Calculated properties

With DFT-PBE, we obtain for SrLu2O4 [Cmcm] a calculated band gap of 3.04 eV.
Calculations on monoclinic MgWO4 with DFT-HSE06 yield a calculated band gap of 4.95 eV. As measured, it has a band gap of 4.06 eV (wolframite, monoclinic).
Calculations on Cu3TeS3Cl [R3m] with DFT-HSE06 yield a calculated band gap of 1.91 eV.
With DFT-r2SCAN, we obtain for ScNi3N [Pm-3m] a calculated band gap of 0.00 eV.
With HSEsol, we obtain for BaAg2SnS4 [I222] a calculated band gap of 1.25 eV. Experimentally, it has a band gap of 1.77 eV (powder, UV-Vis-NIR diffuse reflectance).
With r²SCAN+rVV10, we obtain for Na5AuBi2 [I4/mcm] a calculated band gap of 0.00 eV.
Calculations on Rb2CuInCl6 [Fm-3m] with HSEsol yield a calculated band gap of 1.37 eV.
Calculations on Cs2Ca2BrCl5 [Amm2] with DFT-HSE06 yield a calculated band gap of 5.90 eV.